Computed values

Q: What does DFT (PBEsol) give for a (110) thin film of Pb₃S₂I₂ (film thickness ~12 Å, plane indexed on the ordered lattice)?
A: The ionization potential is 5.36 eV.

Q: What does r2SCAN+D3(BJ) give for a free-standing 2D crystal of Hf₃Ti₂S₅Se₅ (Cm, no. 8) (1-layer)?
A: The cleavage energy is 0.34 J/m².

Task: estimate the r2SCAN meta-GGA result for a Ni atom occupying a Pd lattice site (10-fold site) in a sheet of Pd₅SnSe₂ (on 1 of 20 sublattice sites).
Answer: lattice constant a 4.012 Å, height between the outermost atoms 6.911 Å, mean distance from the doped site to its 2 nearest neighbours 2.311 Å and change in area per atom -0.916 %

Q: What does r2SCAN meta-GGA give for the (100) surface of Au3In4Sn2 (I-4m2) (9.3 Å film)?
A: The work function is 4.39 eV.

Experimentally, CuSbS2 (Pnma) has an optical gap of 1.4 eV (taken as an indirect edge, at an unstated temperature, by diffuse reflectance, on a powder).
Task: estimate the HSE06 hybrid DFT result for chalcostibite CuSbS2 (Pnma).
Answer: calculated widest gap near the Fermi level 1.601 eV and calculated gap between filled and empty levels 1.601 eV

Task: estimate the DFT-LDA result for Hf₂RuAu₆(001) (C2/m, no. 12) (12.4 Å thick).
Answer: work function 4.60 eV

Task: estimate the HSE06 hybrid DFT result for Pb substituting for Zr (site 1 of 4) in HfZr4MoN6 (P3m1) (1 in 16).
Answer: substitution energy 6.16 eV

Task: estimate the PBEsol+DMFT result for a neutral Te monovacancy (site 7 of 8) in V₂WMoTe₈ (P3m1, no. 156) (48-site supercell).
Answer: largest lasting moment of a d shell in the paramagnet 1.096 μB and largest instantaneous moment of a d shell 2.262 μB